Computed values

NaKTl2Br4 in Cmmm
functional: MACE-MPA-0 (machine-learned potential)
cell volume per atom: 36 Å³ per atom

orthorhombic Ag2AlEu2 in Immm
functional: DFT-PBEsol
cell volume per atom: 24 Å³ per atom

wurtz-kesterite Ag2S4SiZn
functional: DFT-HSE06
cell volume per atom: 21 Å³ per atom

monoclinic Ge2O5Zn3 in Cm
functional: DFT-r2SCAN
remark: doubtful: two programs disagree under PBEsol
cell volume per atom: 13 Å³ per atom

beta-cristobalite silica in I-42d, +3% strain applied along the [100] axis
functional: mBEEF
cell volume per atom: 16 Å³ per atom
experimental value: unstrained SiO2 (P3221): volume = 12.57 Å³/atom (diffraction)

cubic Ag2MgY in Fm-3m
functional: vdW-DF-cx
cell volume per atom: 21 Å³ per atom

trigonal Ag2LaSb2Sr in P-3m1
functional: DFT (LDA)
cell volume per atom: 26 Å³ per atom

trigonal Ca2Cu3 in P-3m1
functional: PET-MAD-S 1.6 (machine-learned potential)
cell volume per atom: 24 Å³ per atom

tetragonal Al2Ru3W in P4/mmm
functional: PET-OMat-S (machine-learned potential)
cell volume per atom: 14 Å³ per atom

cubic ordered Zr0.75Ti0.25O2 in P-43m, +0.8% biaxial strain parallel to (001)
functional: rigid-ion Morse (force field)
cell volume per atom: 11 Å³ per atom

tetragonal AgAl3Ti4 in I4/mmm
functional: EAM (force field)
cell volume per atom: 18 Å³ per atom

triclinic Br2GaI in P-1
functional: BEEF-vdW
cell volume per atom: 42 Å³ per atom

SnSi3 in Pmmn
functional: DFT-r2SCAN
cell volume per atom: 23 Å³ per atom

monoclinic Br2CaI2K2 in Cm
functional: SevenNet-l3i5+D3(BJ) (machine-learned potential)
cell volume per atom: 37 Å³ per atom

rhombohedral Li4RaSb2 in R-3m
functional: r2SCAN+rVV10
cell volume per atom: 25 Å³ per atom

rhombohedral AlLa2O6Ru in R-3
functional: MACE-MPA-0 (machine-learned potential)
cell volume per atom: 12 Å³ per atom

ScBiSe in I4/mmm
functional: DFT-r2SCAN
cell volume per atom: 25 Å³ per atom

monoclinic ordered Sn0.5Ge0.5Te in Cm
functional: DFT-PBEsol
cell volume per atom: 28 Å³ per atom

rhombohedral Ba2GaPt in R3m
functional: DFT-HSE06
cell volume per atom: 39 Å³ per atom

La2Fe2Al2C in C2/m, +1.6% biaxial strain in the (001) plane
functional: MS-PBEl
cell volume per atom: 19 Å³ per atom

orthorhombic Ge2Ni2Y in Fmmm
functional: DFT-r2SCAN
cell volume per atom: 16 Å³ per atom

triclinic AsB3InPSb2 in P1
functional: r2SCAN+rVV10
cell volume per atom: 18 Å³ per atom

Ca2In2S5 in P-3m1, -0.8% biaxial strain in the (0001) plane
functional: DFT (LDA)
cell volume per atom: 24 Å³ per atom

chalcopyrite copper aluminum diselenide, -2% biaxial strain parallel to (100)
functional: DFT-PBEsol
cell volume per atom: 21 Å³ per atom
experimental value: unstrained CuAlSe2 (I-42d): volume = 21.54 Å³/atom (diffraction)